Calculated properties

PBEsol run on Hf4Ge3C in Pm-3m, cubic finished: E_f = -0.43 eV per atom
LDA run on barium diazide (BaN6) in Fddd, orthorhombic finished: E_f = -0.46 eV per atom [measured: BaN6 (P21/m): formation enthalpy = -22.26 kJ/mol (thermochemical measurement)]
r2SCAN run on Fr2CsK3I6 in C2/m, monoclinic finished: E_f = -1.83 eV per atom
BEEF-vdW run on Ga2AlP2Sb in Imm2 finished: E_f = -0.33 eV per atom
PBEsol run on Ge3Sn5 in P-43m, cubic finished: E_f = 0.04 eV per atom
r²SCAN-L run on MnAu7 in I4/mmm, tetragonal finished: E_f = -0.03 eV per atom
SCAN run on LaSH in P-6m2 finished: E_f = -1.83 eV per atom
LAK run on SrLaAgIn in F-43m, cubic finished: E_f = -0.43 eV per atom
MACE-MPA-0 (machine-learned potential) run on Ru2PtNi in Pmm2, orthorhombic finished: E_f = 0.01 eV per atom
LDA run on Zr2S3Se in P3m1, trigonal (remark: doubtful: it includes the strain energy of another functional's geometry) finished: E_f = -1.57 eV per atom
r2SCAN run on Sr2AuSb in P4/mmm, tetragonal finished: E_f = -0.98 eV per atom
PET-MAD-S 1.6 (machine-learned potential) run on Sn2SiGe in Imm2, orthorhombic finished: E_f = 0.09 eV per atom
r2SCAN run on K3TaSeTe3 in R3m, rhombohedral finished: E_f = -1.06 eV per atom
rev-vdW-DF2 run on Sc2CuGa in P4/mmm, tetragonal finished: E_f = -0.47 eV per atom
PET-OMat-S (machine-learned potential) run on Nb2PtAl3 in P63/mmc, hexagonal finished: E_f = -0.67 eV per atom
MS1 run on Rh3CuAl4 in P4/mmm, tetragonal (remark: doubtful: it includes the strain energy of another functional's geometry) finished: E_f = -0.99 eV per atom
PBEsol run on Nb3AlCN in P-3m1, trigonal finished: E_f = -0.77 eV per atom
MS2 run on GaAl3N4 in C2/m, monoclinic (remark: doubtful: it includes the strain energy of another functional's geometry) finished: E_f = -1.00 eV per atom
optB88-vdW run on Hf2ZrTiN4 in Pmm2, orthorhombic (remark: doubtful: it includes the strain energy of another functional's geometry) finished: E_f = -2.04 eV per atom
BEEF-vdW run on MgCu2SiSe4 in I-42m, tetragonal finished: E_f = -0.53 eV per atom
PBEsol run on Sc2CF2 in P-3m1, trigonal finished: E_f = -2.49 eV per atom
LDA run on TaNb5S6 in P-31m, trigonal finished: E_f = -1.22 eV per atom
rSCAN run on LuAlTa2O8 in Cmmm, orthorhombic (remark: doubtful: it includes the strain energy of another functional's geometry) finished: E_f = -3.28 eV per atom
r²SCAN+rVV10 run on NiCo3Si4 in R3 (remark: doubtful: it includes the strain energy of another functional's geometry) finished: E_f = -0.51 eV per atom